At the HSE06+D3 level, B2Bi2O7Zn (space group Pba2, #32) shows a calculated lowest direct bandgap of 3.95 eV.
At the HSE level, S3Ti (space group P2_1/m, #11) (on the r2SCAN+rVV10 structure) shows a calculated lowest direct bandgap of 1.11 eV. As measured, it has a band gap of 0.9 eV (77 K, photocurrent spectroscopy).
According to r2SCANh, rhombohedral B4C has a calculated lowest direct bandgap of 2.47 eV. In the lab, it shows a band gap of 2.1 eV (rhombohedral, 298 K, listed as direct).
According to G0W0 from HSE06, antifluorite GeMg2 (on the r2SCAN structure) has a calculated lowest direct bandgap of 1.96 eV. As measured, it has a smallest direct gap of 1.64 eV (antifluorite, E0 transition at k = 0, tentative assignment, electroreflectance).
According to vdW-DF-cx, Sc3CrO6 (space group R-3) has a calculated lowest direct bandgap of 1.82 eV.
At the PBE+D3 level, BaGd2CuO5 (space group Pnma) shows a calculated lowest direct bandgap of 0.94 eV.
According to LAK, Bi12O20Si (space group I23, #197) has a calculated lowest direct bandgap of 3.19 eV.
At the HSE06+D3 level, rock-salt RbF (space group Fm-3m) shows a calculated lowest direct bandgap of 7.96 eV. Experiment gives RbF (Fm-3m) a band gap of 10.4 eV.